First-principles data

Q: What does HSE06 give for Ta2NbAl2 (P4/mbm)?
A: The electronic density of states near the Fermi level (within about 0.2 eV) is 0.249 states/eV per atom.

Task: estimate the rVV10 result for La on the Ca site (La_Ca) in Al4Ca (I4/mmm) (1 in 9).
Answer: electronic density of states near the Fermi level (within about 0.4 eV) 0.361 states/eV per atom

Task: estimate the PBEsol result for Zn on the Al site (Zn_Al) (site 3 of 4) in Al4As3GaP2 (Cm) (1 in 12).
Answer: ΔE_sub 1.28 eV

Q: What does rev-vdW-DF2 give for a neutral Zr vacancy in ZrRuP (P31m) (27-atom cell, from the pure elements) (remark: doubtful: it includes the strain energy of another functional's geometry)?
A: The formation energy is 3.12 eV.

Q: What does r2SCAN give for the (110) surface of Fe4CoPd2Ni (P4mm) (5.6 Å film) (remark: doubtful: it includes the strain energy of another functional's geometry)?
A: The specific surface energy is 2.09 J m⁻².

Task: estimate the r²SCAN+rVV10 result for a sheet of HfZr2TiS8 (Pm) (2 layers).
Answer: ionization potential 6.56 eV

Q: What does HSE06 give for full-Heusler AlCo2Fe?
A: The electronic density of states near the Fermi level (within about 0.4 eV) is 0.488 states/eV per atom, the spin polarisation near the Fermi level is -43.57 % and the highest spin moment of any atom is 3.171 μ_B.
Measurements on CoFe0.5Al0.5 (Pm-3m) find an ordered moment of 2.68 μB (film, 10 nm, for Fe, 300 K, XMCD sum rules).

Task: estimate the PET-MAD-S 1.6 (machine-learned potential) result for BInP2 (R3m).
Answer: ΔH_f 0.02 eV/atom

Task: estimate the HSE06 result for the (100) surface of Ag2AuVS4 (I-42m) (13.8 Å film).
Answer: theoretical smallest valence-to-conduction band gap at the same k-point 0.684 eV

Q: What does r2SCAN give for O on the N site (O_N) (6-fold site) in strontium mononitride (SrN) (C2/m) (1 in 16)?
A: The unit-cell edge length a is 13.43 Å, the unit-cell parameter b is 3.750 Å, the c-axis length is 6.703 Å, the avg. dopant–NN distance (6 neighbors) is 2.601 Å and the relative change in volume per atom is -1.959 %.

Task: estimate the mBEEF result for a neutral Sn vacancy (site 2 of 7) in Sn7Ge9 (P3m1) (48-atom cell, Ge-rich) (remark: doubtful: it includes the strain energy of another functional's geometry).
Answer: formation energy 2.83 eV

Task: estimate the PBEsol result for BaRh2GaAs (I4mm).
Answer: electronic density of states near the Fermi level (within about 0.4 eV) 0.364 states/eV per atom

Q: What does PBEsol give for a stannite Cu2GeHgS4(1 0 0) slab (5.5 Å film)?
A: The specific surface energy is 0.65 J m⁻².

Task: estimate the r2SCAN result for Pt on the Hg site (Pt_Hg) in zinc-blende mercury selenide (1 in 16) (remark: doubtful: the moment doesn't fit the electron count, so bands are partly filled on this k-mesh).
Answer: theoretical energy of the lowest unoccupied state relative to the highest occupied state 0.000 eV

Task: estimate the PBEsol result for Si16V9Zn2 (P1) (far pair).
Answer: electronic density of states near the Fermi level (within about 0.4 eV) 0.457 states/eV per atom

Q: What does r²SCAN+D3(BJ)-ATM give for As on the Ge site (As_Ge) (site 3 of 5) in Ge5Si5Sn6 (P3m1) (1 in 15)?
A: The ΔE_sub is 0.24 eV.

Task: estimate the HSE06 result for AgMgP (F-43m).
Answer: theoretical largest E_g near the Fermi energy 0.808 eV and theoretical energy of the lowest unoccupied state relative to the highest occupied state 0.808 eV

Task: estimate the r2SCAN result for an Al4MoTi(1 1 0) slab (Imma) (8.2 Å film).
Answer: mean nearest-neighbor separation 2.653 Å, extent of the slab's atomic coordinates along the surface normal 7.137 Å and minimum distance between any two atoms 2.505 Å

Q: What does r²SCAN+rVV10 give for As substituting for S (site 3 of 3) in Pb6S5Se (Pmmm) (1 in 10)?
A: The theoretical largest E_g near the Fermi energy is 0.298 eV and the theoretical energy of the lowest unoccupied state relative to the highest occupied state is 0.000 eV.

Q: What does PBEsol give for a neutral Mg vacancy in MgRuSi4 (Fmmm) (24-atom cell, from the pure elements) (remark: doubtful: it relaxed to a cell whose proportions differ from the given one's by over 8%)?
A: The formation energy is 0.91 eV.

Task: estimate the PBEsol result for an Al3InP2Sb2(11-20) slab (P3m1) (4.2 Å film).
Answer: specific surface energy 0.52 J m⁻²

Q: What does r2SCAN give for a neutral As monovacancy (V_As) (site 4 of 8) in Al3As4Ga (P3m1) (64-atom cell) (remark: doubtful)?
A: The net spin magnetisation per cell is 1 μ_B.

Q: What does PET-OMAD-S (machine-learned potential) give for BeCdSn4Te8Zn2 (P-1)?
A: The ΔH_f is -0.20 eV/atom.

Q: What does r²SCAN+SOC give for neutral interstitial N (N_i) in N4NbTiW2 (Amm2) (24-atom cell)?
A: The electronic density of states near the Fermi level (within about 0.4 eV) is 0.221 states/eV per atom.

Q: What does rVV10 give for As substituting for Se (site 1 of 2) in Mo2S3Se (R3m) (1 in 6) (remark: doubtful: it relaxed to a cell whose proportions differ from the given one's by over 8%)?
A: The net spin magnetisation per cell is 0.252 μ_B and the highest spin moment of any atom is 0.046 μ_B.

Task: estimate the BEEF-vdW result for GaInS3 (Cmc21).
Answer: ΔH_f -0.68 eV/atom

Task: estimate the PET-MAD-S 1.6 (machine-learned potential) result for Pb2Cd2S3Te (Cm).
Answer: ΔH_f -0.63 eV/atom

Task: estimate the r²SCAN+SOC result for neutral interstitial In (In_i) in AgAu7In6Sn2 (Pmm2) (32-atom cell, from the pure elements) (remark: doubtful: it includes the strain energy of another functional's geometry).
Answer: formation energy 1.21 eV

Q: What does r2SCAN give for a N2TiW(11-20) slab (P3m1) (4.6 Å film)?
A: The WF is 3.52 eV.

Task: estimate the r2SCAN result for Cu substituting for Pb in zero-dimensional perovskite Cs4PbBr6 (R-3c) (1 in 4).
Answer: ΔE_sub 2.49 eV

Q: What does SevenNet-l3i5 (machine-learned potential) give for CS3Sc4 (I4/mmm)?
A: The second-order elastic constant C44 is 50.58 GPa, the Poisson's ratio (Voigt–Reuss–Hill average) is 0.245, the polycrystalline longitudinal sound velocity is 7.212 km s⁻¹, the shear sound speed (polycrystalline) is 4.189 km s⁻¹ and the Debye temperature derived from elastic moduli is 541.7 K.

Task: estimate the HSE06 result for an Al2La3Sn2(0 1 0) slab (Immm) (6.8 Å film).
Answer: WF 3.54 eV